Formula & Space group & Theory & Incompressibility [GPa] & measured \\
\hline
Ca$_{3}$WO$_{6}$ & R-3, #148 & r2SCAN+U & 118 & - \\
FeNiPt & P3$_{1}$12, #151 & r²SCAN & 216 & - \\
BaCu$_{2}$SiTe$_{4}$ & Cc, #9 & r2SCAN+rVV10 & 35 & - \\
Sn$_{4}$Te$_{3}$Se & Pm, #6 & r2SCAN+rVV10 & 27 & - \\
CsAgCuNbTe$_{4}$ & Ama2, #40 & r²SCAN & 16 & - \\
Zr3Nb2MoO & Fd-3m & GGA-PBEsol & 165 & - \\
Hf$_{3}$Ti$_{2}$B$_{8}$N & P-6m2, #187 & r²SCAN & 258 & - \\
ZnZr$_{2}$WO$_{8}$ & P-1, #2 & r²SCAN & 181 & - \\
Li$_{2}$Si$_{2}$O$_{5}$ & P2$_{1}$/c, #14 & r²SCAN & 57 & - \\
VW$_{2}$Se$_{2}$S$_{2}$ & P-1, #2 & r2SCAN+rVV10 & 101 & - \\
Pb5MnTi4O15 & P4 & r²SCAN & 74 & - \\
NaSrI$_{2}$Br & Pnma, #62 & r²SCAN & 21 & - \\
FeSb$_{2}$ & Pnnm, #58 & r²SCAN & 80 & bulk modulus = 84 GPa (orthorhombic marcasite-type, high-pressure compression experiment) \\
Hf3ZrO8 & Pnnn & r²SCAN & 197 & - \\
CuBe4 & P21/m & r²SCAN & 137 & - \\
Cu$_{2}$ZrTe$_{2}$Se & C2/m, #12 & r²SCAN & 46 & - \\
Ta$_{3}$Nb$_{3}$V$_{2}$Ir$_{8}$Ge$_{8}$ & P-4, #81 & r²SCAN & 208 & - \\
SrLaGd2Cu2TaO10 & P-1 & r2SCAN+U & 133 & - \\
KFe$_{3}$Ti$_{3}$NbO$_{12}$ & R3, #146 & r2SCAN+U & 190 & - \\
Sn$_{5}$PoTe$_{4}$ & I4mm, #107 & r2SCAN+rVV10 & 37 & - \\
TaV$_{2}$O$_{6}$ & P4$_{1}$, #76 & r2SCAN+U & 225 & - \\
NaCuAl$_{2}$Te$_{4}$ & I-4, #82 & r2SCAN+rVV10 & 43 & - \\
HgZn$_{3}$Se$_{4}$ & I-42m, #121 & r²SCAN & 61 & - \\
Li$_{2}$CuTiO$_{4}$ & C2/m, #12 & r2SCAN+U & 70 & - \\
Tl$_{6}$Ti$_{2}$O$_{6}$Se & C2/m, #12 & r2SCAN+rVV10 & 19 & - \\
Li$_{3}$Ni$_{7}$TiO$_{11}$ & P1, #1 & r²SCAN & 175 & - \\
Ac$_{2}$CrO$_{6}$ & C2/c, #15 & r2SCAN+U & 98 & - \\
MnFeCo2 & Fm-3m & r²SCAN & 200 & - \\
baddeleyite-type TiO2 & P21/c & r²SCAN & 186 & bulk modulus = 304 GPa (powder, X-ray diffraction at 15-42 GPa) \\
Cu$_{2}$GeO$_{3}$ & Pmmn, #59 & r2SCAN+U+rVV10 & 116 & - \\
Ir$_{2}$OsTe$_{6}$ & Pnma, #62 & r²SCAN & 106 & - \\
cubic SrTiO$_{3}$ & - & r²SCAN & 190 & bulk modulus = 172.03 GPa (perovskite, cubic, 298 K, isothermal, from single-crystal elastic constants, ultrasonic pulse) \\